ZnRhTe (zinc rhodium telluride) (space group F-43m) / WC / density of states within about 0.2 eV of the Fermi level 0.479 states/eV per atom / mean Fermi velocity 6.234 10⁵ m/s
Ti2SiBiTe2 (space group P-4m2) / BEEF-vdW / density of states within about 0.2 eV of the Fermi level 0.543 states/eV per atom / shear modulus (Hill average) 38.09 GPa / Young's modulus (Hill average) 97.93 GPa / elastic constant C11 115.0 GPa / elastic constant C12 71.62 GPa / elastic constant C13 41.71 GPa
ordered Zr0.5Ti0.5Se1.5Te0.5 (space group Cm) / LDA / density of states within about 0.2 eV of the Fermi level 0.241 states/eV per atom
rock-salt ZnS / TM / density of states within about 0.2 eV of the Fermi level 0.164 states/eV per atom / mean Fermi velocity 2.980 10⁵ m/s / energy relative to the P63mc structure 203.1 meV/atom
C15 HfW2 / PBEsol+SOC / density of states within about 0.2 eV of the Fermi level 0.459 states/eV per atom
Sc3CuO (space group Cmcm), at 6 GPa / LDA / density of states within about 0.2 eV of the Fermi level 0.860 states/eV per atom
TiZnAl intermetallic (space group P6_3/mmc) / LDA (remark: doubtful) / density of states within about 0.2 eV of the Fermi level 0.505 states/eV per atom
MnFe4Co4Ni (space group P4mm), +1.5% uniaxial strain along [110] / PBEsol / density of states within about 0.2 eV of the Fermi level 1.335 states/eV per atom / spin polarisation near the Fermi level -2.04 % / largest spin moment on one atom 2.316 μB / energy relative to the unstrained cell 0.946 meV/atom / uniaxial stress, positive in tension 1.895 GPa
SiSe2 (space group P6_3/mmc) / r2SCAN+D3(BJ) (remark: doubtful: it relaxed to a cell whose proportions differ from the given one's by over 8%) / density of states within about 0.2 eV of the Fermi level 0.280 states/eV per atom / energy relative to the I-42d structure 534.8 meV/atom
A15 Nb3Si, -1.2% (111) biaxial strain / PBEsol / density of states within about 0.2 eV of the Fermi level 1.264 states/eV per atom / energy relative to the unstrained cell 4.636 meV/atom / mean in-plane stress, positive in tension -3.836 GPa
CrCo4Ga3 (space group P4/mmm), at 12 GPa / HSE06 / density of states within about 0.2 eV of the Fermi level 0.332 states/eV per atom / spin polarisation near the Fermi level 16.85 % / largest spin moment on one atom 1.787 μB
Y4AuHg intermetallic (space group P4/mmm) / PBEsol / density of states within about 0.2 eV of the Fermi level 1.715 states/eV per atom / shear modulus (Hill average) 23.35 GPa / Young's modulus (Hill average) 61.76 GPa / elastic constant C11 89.36 GPa / elastic constant C12 50.67 GPa / elastic constant C13 47.69 GPa
L12 Fe3Ga (space group Pm-3m), +1.5% uniaxial strain along [111], other dimensions held / HSE06 / density of states within about 0.2 eV of the Fermi level 0.400 states/eV per atom / spin polarisation near the Fermi level -38.87 % / largest spin moment on one atom 2.856 μB; vs experiment: unstrained Fe3Ga (Fm-3m): ordered moment = 2.18 μB (for Fe, 298 K, site D)
Co3Mo2Al intermetallic (space group P4/mmm) / PBEsol / density of states within about 0.2 eV of the Fermi level 0.486 states/eV per atom / shear modulus (Hill average) 138.3 GPa / Young's modulus (Hill average) 350.8 GPa / elastic constant C11 469.2 GPa / elastic constant C12 120.9 GPa / elastic constant C13 178.4 GPa
B20-type MnGe, +1% (111) biaxial strain / HSE06 / density of states within about 0.2 eV of the Fermi level 0.453 states/eV per atom / spin polarisation near the Fermi level -8.87 % / largest spin moment on one atom 3.225 μB; vs experiment: unstrained MnGe (B20, P213): ordered moment = 1.81 μB (for Mn, neutron powder diffraction)
Ca2PdCuP2 (space group P-6m2), +1% biaxial strain in the (0001) plane / OFR2 / density of states within about 0.2 eV of the Fermi level 0.264 states/eV per atom / energy relative to the unstrained cell 2.617 meV/atom / mean in-plane stress, positive in tension 2.408 GPa
palladosilicide (Pd2Si) / AM05 / density of states within about 0.2 eV of the Fermi level 0.210 states/eV per atom
Fe2GaSi (iron gallium silicide) (space group P4/mmm) / PBEsol / density of states within about 0.2 eV of the Fermi level 0.914 states/eV per atom / mean Fermi velocity 2.618 10⁵ m/s / spin polarisation near the Fermi level -13.77 % / shear modulus (Hill average) 121.7 GPa / Young's modulus (Hill average) 310.5 GPa / elastic constant C11 367.5 GPa
AgCuPS4 (space group I-4) / WC / density of states within about 0.2 eV of the Fermi level 0.660 states/eV per atom
PtTa2Te6 (platinum tantalum telluride) (space group C2/m) / r2SCAN+rVV10 / density of states within about 0.2 eV of the Fermi level 0.440 states/eV per atom
delta-WC, +0.75% (11-20) biaxial strain / HSE06 / density of states within about 0.2 eV of the Fermi level 0.085 states/eV per atom / energy relative to the unstrained cell 3.491 meV/atom / mean in-plane stress, positive in tension 7.247 GPa
Al3NbMo4 intermetallic (space group P4/mmm), -1.5% (100) biaxial strain / SCAN / density of states within about 0.2 eV of the Fermi level 0.558 states/eV per atom
KNbS3 (potassium niobium sulfide) (space group Pm-3m) / SCAN / density of states within about 0.2 eV of the Fermi level 0.380 states/eV per atom
Mg3Y3RhAgZn (space group P-6) / PBEsol (remark: doubtful) / density of states within about 0.2 eV of the Fermi level 0.801 states/eV per atom
NbZrSe2Te2 (space group Cm) / HSE06+D3(BJ) / density of states within about 0.2 eV of the Fermi level 0.320 states/eV per atom
Ta2MoSe4Te2 (space group P3m1), +3% (0001) biaxial strain / optB88-vdW / density of states within about 0.2 eV of the Fermi level 0.738 states/eV per atom
MoRh2Pt intermetallic (space group Pmm2) / TPSS / density of states within about 0.2 eV of the Fermi level 1.062 states/eV per atom / mean Fermi velocity 3.473 10⁵ m/s
W4Nb5 intermetallic (space group P-3m1) / AM05 / density of states within about 0.2 eV of the Fermi level 0.723 states/eV per atom
W2CrMn (space group Fm-3m), on the lattice of Nb2CrMn / SCAN+rVV10 / density of states within about 0.2 eV of the Fermi level 0.804 states/eV per atom / mean Fermi velocity 3.557 10⁵ m/s / spin polarisation near the Fermi level 50.93 % / largest spin moment on one atom 2.353 μB
V4InAlC2 (space group P-6m2) / LDA / density of states within about 0.2 eV of the Fermi level 0.576 states/eV per atom
TaNbPd (space group P4/nmm), -3% biaxial strain in the (001) plane / PBEsol / density of states within about 0.2 eV of the Fermi level 0.706 states/eV per atom / energy relative to the unstrained cell 28.74 meV/atom / mean in-plane stress, positive in tension -9.364 GPa
TaMoW2 intermetallic (space group Fm-3m) / HSEsol / density of states within about 0.2 eV of the Fermi level 0.309 states/eV per atom